Calculated properties

- ZrHfO4 [P21/m], -1.5% (010) biaxial strain, out-of-plane dimension fixed: HSE06@PBE calculated electronic band gap 6.24 eV
- WNbS4 [P-6m2], biaxially strained by +1% in the (0001) plane: PBE+D3(BJ) perpendicular strain ε_⊥ along the (0001) normal -0.200 %
- TiO2-II [Pbcn]: HSE06 calculated electronic band gap 4.03 eV; vs measured: TiO2 (Pbcn): band gap = 3.18 eV (powder, nanostructure, valence-loss EELS and UV-VIS diffuse reflectance)
- Al2S3 [R-3], keeping the Cr2S3 lattice: PBE min. optical phonon freq. at Γ (imag. as negative) 168.4 1/cm